First-principles data

As measured, unstrained SnNi3 (P63/mmc) has a volume of 12.89 Å³/atom (diffraction). Calculations on SnNi3 (P6_3/mmc) (+2.4% uniaxial strain along [1-100]) with BEEF-vdW yield a volume of 13.3 Å³/atom.

With hybrid DFT (HSE06), we obtain for NbTaSnO6 (Cm) (+1% biaxial strain in the (001) plane) a volume of 15.1 Å³/atom.

With DFT (PBEsol), we obtain for Lu2OSeF2 (R-3m) (+2% biaxial strain in the (11-20) plane) a volume of 14.8 Å³/atom.

Calculations on CdSbP (I2_12_12_1) with DFT (r2SCAN) yield a volume of 26.6 Å³/atom.